{"formula": "AuKPSe3", "sg": "C2/m", "case": "ε_[100] = +2.4%, uniaxial", "xc": "DFT-HSE06", "calculated smallest direct gap [eV]": 2.047, "strain energy [meV/atom]": 0.622, "uniaxial stress (+ tensile, − compressive) [GPa]": 0.321, "expt.": "unstrained AuKPSe3 (C2/m): band gap = 1.93 eV (powder, 295 K, diffuse reflectance absorption edge)"}
{"formula": "BiLi3O4", "sg": "I4/mmm", "xc": "GW (G₀W₀@r2SCAN)", "calculated smallest direct gap [eV]": 2.824}
{"formula": "Al3In2P5", "sg": "R3m", "case": "with the lattice vectors of Ga2Al3P5", "xc": "DFT-r2SCAN", "calculated smallest direct gap [eV]": 2.600}
{"formula": "hexagonal strontium nickelate", "case": "under biaxial strain of +2.4% in the (11-20) plane, other dimensions fixed", "xc": "DD-RSH-CAM", "calculated smallest direct gap [eV]": 4.252}
{"formula": "C18H14O2S2", "sg": "P-1", "case": "under an applied pressure of 4 GPa", "xc": "optB88-vdW", "calculated smallest direct gap [eV]": 0.836}
{"formula": "ZnKN3O6", "sg": "R3", "xc": "CAM-B3LYP", "calculated smallest direct gap [eV]": 7.581}
{"formula": "C14H10N4O4", "sg": "P-1", "case": "under an applied pressure of 0.5 GPa", "xc": "HSE06+D3", "calculated smallest direct gap [eV]": 4.238}
{"formula": "CuBaAs", "sg": "I41md", "xc": "DFT-HSE06", "calculated smallest direct gap [eV]": 0.728}
{"formula": "SrCuSBr", "sg": "P4/nmm", "xc": "TPSS", "calculated smallest direct gap [eV]": 0.806}
{"formula": "PtNiK4Se4", "sg": "Cm", "xc": "DFT-HSE06", "calculated smallest direct gap [eV]": 2.563}
{"formula": "KHBr2", "sg": "I4/mcm", "case": "+3% shear deformation between [001] and [100]", "xc": "GW (G₀W₀@r2SCAN)", "calculated smallest direct gap [eV]": 6.962}
{"formula": "HP1-silicon disulfide", "case": "[001] axis strained by -3.6%, remaining dimensions unchanged", "xc": "PBEsol0", "calculated smallest direct gap [eV]": 4.978}
{"formula": "MnAlGe (manganese aluminum germanide)", "sg": "I4mm", "xc": "HSEsol", "calculated smallest direct gap [eV]": 1.997}
{"formula": "Sr2Ta2O7", "sg": "Cmc21", "case": "+1% biaxial strain in the (001) plane", "xc": "DFT-HSE06", "calculated smallest direct gap [eV]": 4.340, "expt.": "unstrained Sr2Ta2O7 (Cmcm): band gap = 4.5 eV"}
{"formula": "Cl", "sg": "Cmce", "xc": "GW (G₀W₀@PBE)", "calculated smallest direct gap [eV]": 4.884}
{"formula": "C10H2Cl2O2S2", "sg": "P21/c", "case": "at 8 GPa", "xc": "rVV10", "calculated smallest direct gap [eV]": 0.169}